Compound  Space group  System  Functional  Remark  Result  measured
BiHfKO₆Ti  F-43m  -  DFT (PBEsol)  -  crystal density 7.503 g/cc; mean NN distance 2.125 Å; unit cell dimension a 7.963 Å; average nearest-neighbor distance at the 12-coordinate K site 2.816 Å  -
W3MoS2Se6  P3m1  +2.4% uniaxial strain along [11-20]  PBE+D3(BJ)  -  hole effective mass mh* harmonically averaged over directions 0.910 m_e; strain energy per atom 6.199 meV/atom; σ_uniaxial (tensile > 0) 4.348 GPa  -
YbTe  Fm-3m  -  DFT (r2SCAN)  without LO-TO splitting  maximum zone-center phonon frequency (no LO-TO splitting) 117 cm^-1  zone-centre TO phonon = 98 cm⁻¹ (IR)
HfTiO₄ (hafnium titanium oxide)  Pmn2₁  -  DFT (PBEsol)  doubtful: it includes the strain energy of another functional's geometry  E_form -3.41 eV per atom  HfTiO4 (orthorhombic alpha-PbO2 type, disordered, Pbcn): formation enthalpy = -2034 kJ/mol, or -3.513 eV/atom (powder, 298 K, oxide-melt solution calorimetry with tabulated oxide enthalpies)
NaBiPI  R3m  -  DFT (LDA)  -  calculated direct band gap 1.327 eV  -
YAlN2  R-3m  -  DFT (PBE)  -  K0 186 GPa  -
Ge₅Si₄Sn  Cm  -  PBE+rVV10L  doubtful: the gap is so narrow that the bands may be inverted  average electron effective mass 0.24 m_e  -
CdHgZnTe₃ (cadmium mercury zinc telluride)  P3m1  -  PET-OMat-S+D3(BJ) (machine-learned potential)  -  K0 41 GPa  -
CaZrC₄ (calcium zirconium carbide)  P-1  biaxial ε∥ = +3.6%, (001) plane  MACE-MPA-0 (machine-learned potential)  -  volume 13.4 Å3/atom  -
CoPdSi₂ (cobalt palladium silicide)  P2₁  uniaxial strain ∥ [010]: -1.5%  DFT (PBE)  -  DOS within ~0.2 eV of EF 0.416 states/eV per atom  -
InSbSe₂Te  -  sheet  PBE0@PBE  doubtful  IP 6.13 eV  -
cubic Br₃CsPb  Pm-3m  biaxial ε∥ = +3%, (111) plane  DFT (PBEsol)  without LO-TO splitting  maximum zone-center phonon frequency (no LO-TO splitting) 94 cm^-1  -
As₂MgO₈Si  Amm2  using the MgSiP₂O₈ cell parameters  TPSS  -  calculated direct band gap 2.993 eV  -
Sc3SbSe3Te3  Cm  -  SevenNet-l3i5 (machine-learned potential)  -  volume 30.9 Å3/atom  -
VO2  I4/m  -  DFT (PBEsol)  doubtful: the average over energy may be far from the value at the Fermi level itself, and can even change the other way  DOS within ~0.4 eV of EF 0.495 states/eV per atom; near-EF spin polarization 87.94 %  -
S  P3221  -  HSEsol  -  calculated direct band gap 3.112 eV  -
Pd₆MnO₈ (palladium manganese oxide)  Fm-3m  using the Ni₆MnO₈ cell parameters  DFT (PBE)  -  mean NN distance 2.006 Å; average nearest-neighbor distance at the 6-coordinate Pd site 2.105 Å  -
A15 GaNb₃  -  -  PW91  -  DOS within ~0.2 eV of EF 1.555 states/eV per atom  -
TiHfCo₂Si₂ (titanium hafnium cobalt silicide)  P2₁/m  using the TiVCo₂Si₂ cell parameters  DFT (PBEsol)  -  DOS within ~0.4 eV of EF 0.700 states/eV per atom  -
CdHgSSe  R3m  biaxial ε∥ = -3%, (0001) plane  hybrid DFT (HSE06)  -  calculated energy gap 0.76 eV  -
Mn-Co-Ni compound MnCoNi₆  Pmm2  uniaxial strain ∥ [010]: +1%  DFT (PBEsol)  -  volume 10.6 Å3/atom  -
Ga₂S₂Te  I4₁md  -  revPBE  -  volume 28.2 Å3/atom  -
K₄SnS₄ (potassium tin sulfide)  P-43m  -  WC  -  average electron effective mass 0.41 m_e  -
ScAlO₃ (scandium aluminum oxide)  R-3  at p = 4.5 GPa  DFT (PBEsol)  -  calculated energy gap 4.52 eV  -